Q: What does HSE06 give for Sr2ZrRuO6 [Fm-3m, #225]?
A: The computed band gap is 0.80 eV.

Task: estimate the r2SCAN+rVV10 result for K2SeI6 [I4/m].
Answer: computed band gap 1.39 eV

In experiments on SrSiN2 (P21/c), the optical gap is 4.2 eV (roughly, at an unstated temperature).
Q: What does GW (G0W0@r2SCAN) give for SrSiN2 [P21/c, #14]?
A: The computed band gap is 4.60 eV.

Task: estimate the HSE06 result for AsOBr [C2, #5].
Answer: computed band gap 3.62 eV

Task: estimate the HSE06 result for CuMgCoO4 [Imma].
Answer: computed band gap 2.26 eV

Task: estimate the r2SCAN+rVV10 result for SrMgAsI [R-3m, #166].
Answer: computed band gap 2.13 eV

Task: estimate the HSE06 result for C7H6Cl2N2O [P21/c, #14].
Answer: computed band gap 4.97 eV

Experiment gives Sc2O3 (cubic, Ia-3) a band gap of 6.0 eV.
Task: estimate the HSE06 result for Sc2O3 [R-3c, #167].
Answer: computed band gap 6.03 eV

Task: estimate the HSE06 result for AgNiF6 [R-3, #148].
Answer: computed band gap 0.84 eV

As measured, Ca2Nb2O7 (phase not stated) has a band gap of 4.3 eV (powder).
Task: estimate the HSE06 result for Ca2Nb2O7 [P-1].
Answer: computed band gap 5.74 eV

Q: What does HSE06 give for Cs3MnCl7 [P4/mbm, #127]?
A: The computed band gap is 1.85 eV.

Task: estimate the HSE06 result for AgBi2RuO8 [Cmmm, #65].
Answer: computed band gap 0.00 eV

Task: estimate the r2SCAN result for CrFe3 [Cmmm, #65].
Answer: computed band gap 0.00 eV

Q: What does HSE06 give for Zn3MnSe4 [I-42m, #121]?
A: The computed band gap is 2.49 eV.

Q: What does HSE06 give for C6H8Li2O4 [P-1]?
A: The computed band gap is 6.70 eV.

Task: estimate the HSE06 result for Ag2HgO2 [P43212].
Answer: computed band gap 1.39 eV

Task: estimate the HSE06 result for Rb3Ca2HgF9 [P-3m1, #164].
Answer: computed band gap 5.70 eV

Task: estimate the r2SCAN+U result for ZnMn2O6 [P-31m, #162].
Answer: computed band gap 0.00 eV

Q: What does HSE06 give for C20H15Br2NO [P-1, #2]?
A: The computed band gap is 3.16 eV.

Q: What does r2SCAN give for MgGeP [P-3m1, #164]?
A: The computed band gap is 0.00 eV.

Task: estimate the r2SCAN result for BaPdNpO6 [P-31c, #163].
Answer: computed band gap 1.48 eV

Task: estimate the r2SCAN+rVV10 result for Ba5Bi2Sb [Pbam, #55].
Answer: computed band gap 0.00 eV

Q: What does HSE06 give for FrMnTe2 [C2/c, #15]?
A: The computed band gap is 0.00 eV.

Task: estimate the r2SCAN+rVV10 result for ordered GaTeBr0.5Cl0.5 [Cm, #8].
Answer: computed band gap 1.37 eV

Task: estimate the HSE06 result for VFe4AlSi2 [R-3m, #166].
Answer: computed band gap 1.42 eV

Task: estimate the GW (G0W0@r2SCAN) result for Al2CTe [I-42d, #122].
Answer: computed band gap 1.72 eV

Q: What does HSE06 give for CsEuCr2O8 [P-3m1]?
A: The computed band gap is 3.35 eV.

Q: What does HSE06 give for FrCuCl3 [C2/c, #15]?
A: The computed band gap is 2.73 eV.

Task: estimate the GW (G0W0@r2SCAN) result for Ca2NH [Fd-3m, #227].
Answer: computed band gap 2.88 eV

Q: What does HSE06 give for Na2CrTi2S6 [C2/m, #12]?
A: The computed band gap is 1.17 eV.

Q: What does HSE06 give for BiSc4N3 [P63/mmc, #194]?
A: The computed band gap is 0.00 eV.

Task: estimate the HSE06 result for NH4V3O7 [P-1].
Answer: computed band gap 2.19 eV